{"formula": "monoclinic ScLuSi2O7", "sg": "C2", "case": "nitrogen-for-oxygen substitution (site 3 of 4), on 1 of 21 sublattice sites", "xc": "DFT-HSE06", "calculated maximum bandgap in the neighbourhood of the Fermi energy [eV]": 3.338, "calculated energy separation between the highest filled and lowest empty states [eV]": 2.790, "total spin magnetic moment of the cell [μ_B]": 1, "highest spin magnetic moment among all atomic sites [μ_B]": 0.523}
{"formula": "tetragonal SnSi2Ge3", "sg": "I-4m2", "case": "carbon-for-germanium substitution (next to 2 Si and 2 Sn), +1% biaxial strain in the (001) plane, 1/15 doping", "xc": "HSE06@PBE", "calculated maximum bandgap in the neighbourhood of the Fermi energy [eV]": 0.475, "calculated energy separation between the highest filled and lowest empty states [eV]": 0.475}
{"formula": "Bi2Te3", "sg": "R-3m", "case": "P substituting for Te (3-fold site), 1 in 21", "xc": "PBE+D4", "calculated maximum bandgap in the neighbourhood of the Fermi energy [eV]": 0.269, "calculated energy separation between the highest filled and lowest empty states [eV]": 0.000, "measured": "undoped Bi2Te3 (rhombohedral, R-3m): band gap 0.14 eV (ceramic, 300 K, FTIR optical absorption)"}
{"formula": "TiSiC2", "sg": "P3m1", "xc": "DFT-PBEsol", "calculated maximum bandgap in the neighbourhood of the Fermi energy [eV]": 0.931, "calculated energy separation between the highest filled and lowest empty states [eV]": 0.931}
{"formula": "WMoSe2Te2", "sg": "P3m1", "case": "neutral Se vacancy (next to 3 W), 24-atom cell", "xc": "HSEsol", "calculated maximum bandgap in the neighbourhood of the Fermi energy [eV]": 0.788, "calculated energy separation between the highest filled and lowest empty states [eV]": 0.788}
{"formula": "trigonal ordered WSe1.5Te0.5", "sg": "P3m1", "case": "vanadium-for-tungsten substitution (next to 3 Se and 3 Te), on 1 of 8 sublattice sites", "xc": "rev-vdW-DF2", "remark": "doubtful: the moment doesn't fit the electron count, so bands are partly filled on this k-mesh", "calculated maximum bandgap in the neighbourhood of the Fermi energy [eV]": 0.592, "calculated energy separation between the highest filled and lowest empty states [eV]": 0.000}
{"formula": "monoclinic Al3Ga2YN6", "sg": "Cm", "case": "neutral antisite gallium on the aluminum sublattice (site 1 of 3), 36-atom supercell", "xc": "PBE0@PBE", "calculated maximum bandgap in the neighbourhood of the Fermi energy [eV]": 4.195, "calculated energy separation between the highest filled and lowest empty states [eV]": 4.195}
{"formula": "monoclinic HfO2", "sg": "P21/c", "case": "neutral hafnium self-interstitial, 24-atom supercell", "xc": "DFT-PBE", "calculated maximum bandgap in the neighbourhood of the Fermi energy [eV]": 2.294, "calculated energy separation between the highest filled and lowest empty states [eV]": 0.329, "measured": "undoped HfO2 (monoclinic, P21/c): band gap 5.8 eV"}